Simulation summary

NbS<sub>2</sub>Cl<sub>2</sub> (No. 12) by r2SCAN0 → calculated E<sub>g</sub>^dir 3.48 eV
pyrochlore Y<sub>2</sub>Ti<sub>2</sub>O<sub>7</sub> (No. 227) by rVV10 → calculated E<sub>g</sub>^dir 2.80 eV
NaGe<sub>3</sub>P<sub>3</sub> (No. 26) by HSE06 → formation energy from the elements -0.2 eV/atom
YNiSb (No. 216) by vdW-DF-cx → cell volume per atom 21 Å3/atom; vs measured: volume = 20.96 Å³/atom (diffraction)
wurtzite ZnS (P63mc) by HSE06 → c<sub>33</sub> 143 GPa, c<sub>44</sub> 29.1 GPa, c<sub>66</sub> 33.5 GPa; vs measured: C33 = 140 GPa (single crystal, ultrasonic), C44 = 28.6 GPa, C66 = 32.4 GPa
AgAuTe4 (P2/c) by PBEsol, Reuss's bound at 300 K, on the crystal relaxed again in that → K<sub>0</sub> 32 GPa; vs measured: bulk modulus = 41.1 GPa (low-pressure monoclinic P2/c, single crystal, 300 K, high-pressure XRD)
hexagonal CuS by PET-OMATPES (a learned potential that was trained on r2SCAN), at its own relaxed structure and not DFT's → cell volume per atom 17 Å3/atom; vs measured: volume = 17.01 Å³/atom (diffraction)
DyVO<sub>4</sub> (No. 141) by PBE → c<sub>33</sub> 299 GPa, c<sub>44</sub> 44.9 GPa, c<sub>66</sub> 18.4 GPa; vs measured: C66 = 15 GPa (tetragonal I4_1/amd, 298 K, Brillouin scattering)
rhombohedral CsGeBr3 (R3m) by PBE0 → formation energy from the elements -1.2 eV/atom
LiInS<sub>2</sub> (No. 33) by SCAN → cell volume per atom 23 Å3/atom; vs measured: volume = 22.43 Å³/atom (diffraction)
hcp Y (P63/mmc) by r2SCANh → cell volume per atom 34 Å3/atom; vs measured: volume = 33.79 Å³/atom (diffraction)
GdSi (No. 62) by r2SCAN+D4 → formation energy from the elements -0.9 eV/atom
Dy<sub>3</sub>Ga<sub>5</sub>O<sub>12</sub> (No. 230) by B3LYP → optical permittivity ε<sub>opt</sub> 3.68
Ag<sub>6</sub>Mo<sub>10</sub>O<sub>33</sub> (No. 2) by B3LYP (remark: it relaxed far from the starting structure) → calculated E<sub>g</sub>^dir 3.79 eV
pyrite-type PtSb2 (Pa-3) by HSEsol → K<sub>0</sub> 135 GPa
cadmoselite (CdSe) by MS2 → lattice parameter a 4.322 Å, cell parameter along the c axis 7.049 Å; vs measured: a = 6.05 Å